Simulation summary

InRhTi₄ (P4/mmm) was studied in DFT-HSE06 (remark: doubtful: it relaxed to a cell whose proportions differ from the given one's by over 8%), where its computed band gap equals 0.00 eV.

Within HISS+SOC, GaNi₆Ta (P4/mmm) is found to have a computed band gap of 0.00 eV.

Within DFT-HSE06, RuAsP (Pmn2₁) (+2% (001) biaxial strain) is found to have a computed band gap of 0.92 eV. Experiment gives unstrained RuAsP (phase not stated) a band gap of 0.8 eV.

Within DFT-HSE06, KInSiGeO6 (C2) is found to have a computed band gap of 4.88 eV.

Within DFT-r2SCAN, B1 scandium monoarsenide is found to have a computed band gap of 0.00 eV. In the lab, ScAs (Fm-3m) shows a band gap of 0 eV (metallic, no gap).

Within HISS, Zn₃Rh₂La (P6/mmm) (+2% strain applied along the [11̄00] axis) is found to have a computed band gap of 0.00 eV.

NbSi₄C₅ (Imm2) was studied in GFN1-xTB (tight binding), where its computed band gap equals 0.00 eV.

potassium calcium bromide (R3̄) was studied in RS-DDH+SOC, where its computed band gap equals 7.34 eV.